Computed values

Task: estimate the PBEsol result for NaBiF4 [P4/mmm].
Answer: calculated smallest direct gap 4.789 eV

As measured, unstrained SnO2 (P42/mnm) has a band gap of 3.6 eV (bulk).
Q: What does HSE06 give for rutile SnO₂ (under biaxial strain of -0.75% in the (100) plane)?
A: The calculated smallest direct gap is 2.888 eV.

Task: estimate the LDA result for GaB₃N₃P [R3m].
Answer: calculated smallest direct gap 1.400 eV

Q: What does HSE06 give for ZnPb₃Sn₂Te₆ [C2/m]?
A: The calculated smallest direct gap is 0.780 eV.

Task: estimate the DD-RSH-CAM result for SrCoO₆Br [P312].
Answer: calculated smallest direct gap 4.930 eV

Measurements on unstrained CdTiO3 (Pnma) find a band gap of 2.8 eV (powder, diffuse reflectance).
Task: estimate the evGW0@r2SCAN result for CdTiO₃ [R3c] (constrained to the MgTiO₃ lattice).
Answer: calculated smallest direct gap 4.444 eV

In the lab, In0.5Al0.5P (alloy, F-43m) shows a smallest direct gap of 2.69 eV (film, 5 K).
Task: estimate the r2SCAN+D3(BJ) result for ordered In₀.₅Al₀.₅P [P4̄m2] (at 2 GPa).
Answer: calculated smallest direct gap 1.716 eV

Task: estimate the LDA result for ordered In₀.₂₅Ga₀.₅Al₀.₂₅Sb [Amm2] (under biaxial strain of -1% in the (100) plane) (remark: doubtful: the gap is so narrow that the bands may be crossed or inverted).
Answer: calculated smallest direct gap 0.082 eV

Q: What does LDA give for ordered Cd₀.₄Zn₀.₆S₀.₆Se₀.₄ [Imm2] (under biaxial strain of +3% in the (010) plane)?
A: The calculated smallest direct gap is 0.752 eV.

Q: What does LDA give for KHS [P2₁/m] (under biaxial strain of +1.2% in the (001) plane) (remark: doubtful: it relaxed to a cell whose proportions differ from the given one's by over 8%)?
A: The calculated smallest direct gap is 3.127 eV.

Task: estimate the r2SCAN-L result for BaBiO₂I [I4mm] (sheared by +4.5% between the [100] and [001] axes).
Answer: calculated smallest direct gap 2.405 eV

Q: What does r²SCAN give for CdBeZn2S4 [R3m] (on the lattice of MgBeZn2S4)?
A: The calculated smallest direct gap is 2.457 eV.

Q: What does HSE06 give for Mg2SiGeBi4 [I-4] (on the lattice of Mg2SiGeSb4)?
A: The calculated smallest direct gap is 0.286 eV.

Experiment gives Cu3PSe4 (Pmn21) a band gap of 1.35 eV (optical band gap).
Q: What does HSE06 give for Cu₃PSe₄ [I4̄2m]?
A: The calculated smallest direct gap is 1.268 eV and the hole mass (harmonic mean over directions) is 0.304 m_e.

Task: estimate the ωB97X result for NBrCl [P1̄] (under biaxial strain of +1.6% in the (100) plane).
Answer: calculated smallest direct gap 8.216 eV

Q: What does HSE06+D3 give for Sc2CF2 [R-3m] (+2.25% biaxial strain in the (0001) plane)?
A: The calculated smallest direct gap is 2.554 eV, the energy relative to the unstrained cell is 12.35 meV/atom and the mean in-plane stress, positive in tension is 6.667 GPa.

Q: What does DD-RSH-CAM give for RhAl₃S₆ [R3̄] (-0.8% uniaxial strain parallel to [0001])?
A: The calculated smallest direct gap is 2.379 eV.

Task: estimate the LDA result for Ti₂N₂O [I4/mmm].
Answer: calculated smallest direct gap 0.888 eV

Q: What does HSE06+D3(BJ) give for Hf₂TiS₂Se₄ [P3̄m1]?
A: The calculated smallest direct gap is 0.376 eV.

Q: What does AK13 give for Be₂C₃ [Pnnm] (+2.4% uniaxial strain parallel to [010])?
A: The calculated smallest direct gap is 2.566 eV.

Q: What does HSE12+SOC give for Cs₃F₂Br [P3̄m1] (biaxially strained by -4.5% in the (101̄0) plane, cell otherwise fixed)?
A: The calculated smallest direct gap is 5.983 eV.

Q: What does HSE06+D3(BJ) give for ScBiSb₂Se₂Te₄ [Pm] (biaxially strained by +1.5% in the (010) plane, cell otherwise fixed)?
A: The calculated smallest direct gap is 1.247 eV.

Q: What does r2SCAN+D3(BJ) give for BiInSb₂Te₆ [R3m] (remark: doubtful: the gap is so narrow that the bands may be crossed or inverted)?
A: The calculated smallest direct gap is 0.534 eV.

Task: estimate the MS2 result for NaGaSi [P6₃/mmc].
Answer: calculated smallest direct gap 0.761 eV